Simulation summary

Q: What does PBE+D3(BJ) give for PbSb2Nb2O9 (I4/mmm)?
A: The D$_{calc}$ is 7.056 g/cc, the nearest-neighbor distance averaged over all atoms is 2.094 Å, the lattice parameter along the a axis is 3.898 Å, the cell parameter along the c axis is 24.18 Å and the avg. NN distance at the Sb site (4 neighbors) is 2.255 Å.

Q: What does PET-OMAD-S (machine-learned potential) give for Ti$_5$HfCN$_5$ (P3m1) (remark: without LO-TO splitting)?
A: The highest optical phonon frequency at Γ is 677 cm^-1.

Task: estimate the DFT-PBEsol result for Bi2RuFeO6 (R3) (+0.5% biaxial strain in the (0001) plane).
Answer: lattice strain perpendicular to the (0001) planes -0.897 %

Task: estimate the BLYP result for NiCr2O4 (Fd-3m) (-2.25% uniaxial strain along [001], other dimensions held).
Answer: net magnetization 0.57 μ_B/atom
As measured, unstrained NiCr2O4 (spinel, Fd-3m) has a saturation moment per atom of 0.0457 μB.

Q: What does DFT-PBEsol give for ZrNbCrN$_3$ (Imm2) (under biaxial strain of -0.75% in the (001) plane)?
A: The distance from Nb to its farthest first-shell neighbor is 2.256 Å and the lattice strain perpendicular to the (001) planes is 0.638 %.

Task: estimate the DFT (r2SCAN) result for ScNiSb (F-43m) (same cell size and shape as LuNiSb).
Answer: highest spin moment of any atom 0.000 μ_B

Q: What does SevenNet-l3i5 (machine-learned potential) give for SrCaHf2O6 (P4/mmm)?
A: The lowest optical phonon frequency at Γ (imaginary shown as negative) is -179.5 cm^-1.

Q: What does r2SCAN+rVV10 give for CdNiCl$_4$ (C2/m) (remark: doubtful: it includes the strain energy of another functional's geometry)?
A: The heat of formation is -1.24 eV atom⁻¹.

Task: estimate the SevenNet-l3i5 (machine-learned potential) result for Ba$_2$ZrNbO$_6$ (P4/mmm).
Answer: lowest optical phonon frequency at Γ (imaginary shown as negative) 72.49 cm^-1

Task: estimate the PET-OMat-S (machine-learned potential) result for Ni2ZnPb (Fm-3m).
Answer: G$_H$ 16.11 GPa, Young's modulus E in the Hill approximation 46.09 GPa, single-crystal elastic constant C11 125.6 GPa, single-crystal elastic constant C12 103.3 GPa, single-crystal elastic constant C44 20.61 GPa and ν$_H$ 0.431

Task: estimate the PET-MAD-S 1.6 (machine-learned potential) result for CdTe (P6$_4$22).
Answer: volume 31.4 Å³/atom
Experimentally, CdTe (F-43m) has a volume of 34.01 Å³/atom (diffraction).

Task: estimate the DFT (LDA) result for LiAg$_3$O$_2$ (Pn-3m) (same cell size and shape as Na$_3$LiO$_2$).
Answer: DOS within ~0.4 eV of E$_F$ 0.520 states/eV per atom

Task: estimate the optB86b-vdW result for SbPbPO$_6$ (P312) (same cell size and shape as SbPbAsO$_6$).
Answer: electron effective mass m* 0.37 m_e

Task: estimate the PET-OMat-S (machine-learned potential) result for Ti$_2$Ta$_2$VN$_5$ (I4mm).
Answer: bulk modulus 286 GPa

Q: What does Stillinger-Weber (force field) give for Hg$_4$Zn$_4$S$_7$Se (P3m1)?
A: The lowest optical phonon frequency at Γ (imaginary shown as negative) is 23.11 cm^-1.

Task: estimate the PBE+D3 result for ordered In$_{0.5}$Al$_{0.5}$N (R3m) (-0.8% [0001] uniaxial strain).
Answer: volume 13.1 Å³/atom

Q: What does DFT-PBEsol give for InGaAlSb$_3$ (P3m1) (-2% [1-100] uniaxial strain)?
A: The mean strain normal to the load axis is 0.569 %.

Task: estimate the r2SCAN+rVV10 result for Nb$_2$Re$_2$Se$_7$Te (Pm) (remark: doubtful: it includes the strain energy of another functional's geometry).
Answer: heat of formation -0.57 eV atom⁻¹

Q: What does HSE06@PBE give for SnF$_4$ (I4/mmm) (under biaxial strain of -0.8% in the (001) plane)?
A: The calculated minimum direct band gap is 5.732 eV.

Q: What does rev-vdW-DF2 give for WMoS2Se2 (P-6m2)?
A: The calculated minimum direct band gap is 0.643 eV.
In the lab, WMoS2Se2 (alloy, P63/mmc) shows an optical gap of 1.74 eV (nanostructure, UV-Vis absorbance).

Task: estimate the MACE-MPA-0 (machine-learned potential) result for a 2D slab of MoSeTe (biaxially strained in plane by -2.4%) (remark: without LO-TO splitting).
Answer: highest optical phonon frequency at Γ 310 cm^-1

Task: estimate the DFT-PBEsol result for AlBNAs (R3m) (on the lattice of AlBNP) (remark: without LO-TO splitting).
Answer: highest optical phonon frequency at Γ 915 cm^-1

Task: estimate the r2SCAN+D3(BJ) result for Janus SnSSe (P3m1) (pressure: 1 GPa).
Answer: calculated minimum direct band gap 1.549 eV

Q: What does DFT-PBE give for Al$_3$PAsSb (P3m1) (-1% [11-20] uniaxial strain)?
A: The mean strain normal to the load axis is 0.236 %.